Calculated properties

* Fe1 Mg1 Mo1 O4 (Imma): r2SCAN+U total magnetic moment per atom 0.0 Bohr magnetons per atom
* Ac3Au3Sb4 (I-43d): DFT (r2SCAN) enthalpy of formation -1.1 eV per atom
* Zr6Fe17Ir6 (Fm-3m): DFT (r2SCAN) computed energy gap 0.0 eV
* Ag1 Au1 S1 (C2/c): r2SCAN+rVV10 volume per atom 20 Å3/atom
* Fe9 O10 (P-1): r2SCAN+U calculated density 5.47 g/cm3, formation energy with respect to competing phases 44 meV/atom
* Cd1 F7 Rh1 (Cmcm): DFT (r2SCAN) highest magnetic moment on any atom 0.96 μ_B, spontaneous magnetization 0.00 T, energy of the lowest non-ferromagnetic order relative to the ferromagnetic state -7 meV per magnetic atom
* Ca1 Fe2 Se4 (P4/nbm): DFT (r2SCAN) highest magnetic moment on any atom 3.41 μ_B, spontaneous magnetization 0.00 T, energy of the lowest non-ferromagnetic order relative to the ferromagnetic state -543 meV per magnetic atom
* Bi1 Cu1 Yb1 (P63mc): DFT (r2SCAN) calculated density 10.67 g/cm3, cohesion energy 3.29 eV per atom, density of states at the Fermi level 0.18 per eV per atom
* Mn1 P2 Sr1 (Amm2), transition: Néel: r2SCAN fit to orders paramagnetic Curie temperature θp by total-energy mapping of magnetic orders -2528 K, magnon band width W_mag (fit to spin configurations) 225 meV, magnon velocity vm by energy-mapping analysis 44.6 km/s
* Cl9 Cu2 Na1 W2 (P-6): DFT (r2SCAN) calculated density 4.26 g/cm3, formation energy with respect to competing phases 70 meV/atom, cohesion energy 3.60 eV per atom
* In2 Rh1 Sm1 (Cmcm): DFT-PBE calculated density 8.86 g/cm3, formation energy with respect to competing phases -7 meV/atom, density of states at the Fermi level 0.60 per eV per atom
* Ga2 Ge4 Mn6 Nb1 (P6/mmm): DFT (r2SCAN) volume per atom 14 Å3/atom
* As2 Be3 Ca2 Si1 (P63/mmc): DFT (r2SCAN) total magnetic moment per atom 0.0 Bohr magnetons per atom
* K2 O11 P4 (C2): DFT (r2SCAN) enthalpy of formation -2.3 eV per atom
* Cu2 Fe2 La4 O11 (Pm): r2SCAN+rVV10 volume per atom 12 Å3/atom
* BaReO3Cl3 (P21): DFT (r2SCAN) volume per atom 23 Å3/atom
* V2O5 (Fdd2): DFT (r2SCAN) computed direct band gap 3.17 eV [expt.: V2O5 (Pmmn): smallest direct gap 2.3 eV (powder, diffuse reflectance)]
* P2 S8 Sr3 (P-3): r2SCAN+rVV10 volume per atom 24 Å3/atom
* Ge1 Mn1 Ni4 (F-43m): r2SCAN+rVV10 calculated density 8.42 g/cm3, cohesion energy 4.56 eV per atom, density of states at the Fermi level 0.851 per eV per atom
* Bi1 F3 (P63/mmc): DFT (r2SCAN) volume per atom 13 Å3/atom [expt.: Bi1 F3 (Fm-3m): volume 12.09 Å³/atom (295 K, diffraction)]
* hexagonal WSi2: DFT (r2SCAN) total magnetic moment per atom 0.0 Bohr magnetons per atom
* Cu4 In1 Lu1 (F-43m): DFT (r2SCAN) calculated density 10.07 g/cm3, cohesion energy 4.03 eV per atom, density of states at the Fermi level 0.086 per eV per atom
* Ag1 Mn2 O4 (C2/c): DFT (r2SCAN) calculated density 5.92 g/cm3, formation energy with respect to competing phases 118 meV/atom, cohesion energy 4.56 eV per atom
* MoFeP (Pnma): DFT (r2SCAN) enthalpy of formation -0.5 eV per atom